compound; space group; case; functional; remark; result; experimental value
Nb4Co7Cu; P2/m; +0.5% uniaxial strain along [001]; DFT-PBE; -; "near-Fermi-level density of states (DOS, window half-width ≈ 0.4 eV) 1.528 states/eV per atom; strain energy per atom 0.240 meV atom⁻¹; axial stress under uniaxial loading (tensile positive) 1.133 GPa"; -
cubic perovskite NaTaO3; -; +1% isotropic strain within the (001) plane; DFT-r2SCAN; -; "strain energy per atom 3.778 meV atom⁻¹; average in-plane stress (σ_xx + σ_yy)/2 (tensile > 0) 5.096 GPa"; -
Cu3NiO4; #31; -; PBE+U; -; formation enthalpy -0.75 eV/atom; -
Ga5BAs6; #8; -; PET-MAD-S 1.6 (machine-learned potential); -; atomic volume 21.0 Å³ per atom; -
Y2OSe2; -; sheet; DFT-HSE06; -; calculated minimum direct band gap 0.940 eV; -
CuTe; -; 2D slab, +3% in-plane biaxial strain; PET-OMat-S (machine-learned potential); without LO-TO splitting; highest phonon wavenumber at q = 0 (without LO–TO splitting) 180 cm⁻¹; -
ordered Cd0.75Zn0.25S; #6; -0.5% isotropic strain within the (001) plane; HSE06@PBE; -; calculated energy band gap 2.19 eV; -
Co2PtNi5; #123; -; DFT-r2SCAN; -; magnetic moment per atom 1.00 μB/atom; -
Nb2O5; #55; -; DFT-r2SCAN; -; formation enthalpy -2.80 eV/atom; Nb2O5 (phase not stated): formation enthalpy = -1903.3 kJ/mol
In3GaSe3S; -; 2D slab, +2.4% in-plane biaxial strain; DFT-PBEsol; doubtful; electron affinity 4.79 eV; -
ZrVSi2; #47; -; PET-OMAD-S (machine-learned potential); without LO-TO splitting; highest phonon wavenumber at q = 0 (without LO–TO splitting) 408 cm⁻¹; -
InTe; #12; -; DFT (LDA); -; bulk modulus B 39 GPa; InTe (I4/mcm): bulk modulus = 28.7 GPa (high-pressure diffraction)
NbWO4; #31; +3.6% isotropic strain within the (001) plane; DFT-PBEsol; -; near-Fermi-level density of states (DOS, window half-width ≈ 0.4 eV) 0.477 states/eV per atom; -
HfSnS2Se2; -; 2D slab, uniaxial strain ε_yy = +2%, y in-plane and ⊥ shortest lattice vector; PW91; -; calculated energy band gap 0.00 eV; -
VNiSi; #216; lattice parameters set to TaNiSi values; DFT-PBEsol; -; "near-Fermi-level density of states (DOS, window half-width ≈ 0.2 eV) 1.400 states/eV per atom; Fermi velocity averaged over the Fermi surface 1.189 10⁵ m/s; spin polarization near E_F 87.71 %; Voigt–Reuss–Hill shear modulus 63.49 GPa; E_Hill 160.4 GPa; C11 175.8 GPa"; -
SnSi5; #44; -2% isotropic strain within the (001) plane; DFT-PBEsol; -; atomic volume 21.6 Å³ per atom; -